First-principles data

According to PET-MAD-S 1.6 (machine-learned potential), zinc-blende BN (+2% uniaxial strain along [001]) has a volume per atom of 5.9 A^3/atom. Experiment gives unstrained BN (F-43m) a volume of 5.91 Å³/atom (diffraction).